Compound & Symmetry & System & experiment & Method & Result \\
\hline
MgMnTi2O6 & R3, rhombohedral & - & - & DFT-HSE06 & free path beyond which half of the heat is carried at 300 K by the Boltzmann equation in HSE06 48.7 nm; share of the heat-carrying phonons' scattering that is by four-phonon collisions at 300 K by the Boltzmann equation in HSE06 5.1 % \\
CuVF6 & P-1, triclinic & - & - & Boltzmann equation in r²SCAN & share of the lattice thermal conductivity that is tunnelling between modes at 300 K by the Boltzmann equation in r2SCAN 9.24 %; mean width of the phonons, as a share of their frequency, in r2SCAN at 300 K 3.4 % \\
(130)-oriented TbNiGa4 surface & Cmcm, orthorhombic & no spin & - & DFT-r2SCAN & surface energy 1.21 J/m2 \\
kawazulite (Bi2Te2Se) & - & temperature: 600, carriers: holes, doping: 19 & - & strained cells' stresses (r²SCAN+D4) & longitudinal modulus, as AMSET was given it 50 GPa \\
(11-2)-oriented Hf3TiO8 surface & P-1, triclinic & - & - & DFT-r2SCAN & surface energy 1.26 J/m2 \\
Ga4SnSb2Se & I-4, tetragonal & - & - & r²SCAN+rVV10 & energy of formation -0.21 eV/atom \\
silver bismuth telluride & R-3m, rhombohedral & - & - & r²SCAN, for the best-conducting or the mean polarisation & photon energy at which transitions between bands give an ε2 of 1 for the best-conducting or the mean polarisation 1.23 eV \\
(120)-oriented Na5AsS4Br2 surface & Amm2, orthorhombic & - & - & r²SCAN+rVV10 & surface energy 0.32 J/m2 \\
Sr2Si5N8 & Cc, monoclinic & - & - & r²SCAN+rVV10 & volume 12.4 Å³/atom \\
zinc blende gallium nitride & - & temperature: 300 & GaN (wurtzite, P63mc): thermal conductivity = 225 W/(m K) (along c, low defect density, natural isotopes) & DFT-PBEsol & lattice thermal conductivity along c at 300 K by the Boltzmann equation in PBEsol 215.61 W/(m K) \\
Tm2Te4O11 & C2/c, monoclinic & - & volume = 14.14 Å³/atom (diffraction) & r²SCANh & volume 14.0 Å³/atom \\
chalcopyrite magnesium silicon phosphide & I-42d, tetragonal & - & - & Boltzmann equation in r²SCAN & share of the lattice thermal conductivity that is tunnelling between modes at 300 K by the Boltzmann equation in r2SCAN 1.00 %; ratio of the best direction's lattice thermal conductivity to the worst's at 300 K by the Boltzmann equation in r2SCAN 1.02; lattice thermal conductivity in its worst direction at 300 K by the Boltzmann equation in r2SCAN 26.11 W/(m K); mean width of the phonons, as a share of their frequency, at 300 K by the Boltzmann equation in r2SCAN 0.60 %; mean lattice thermal conductivity at 300 K by the Boltzmann equation in r2SCAN 26.50 W/(m K) \\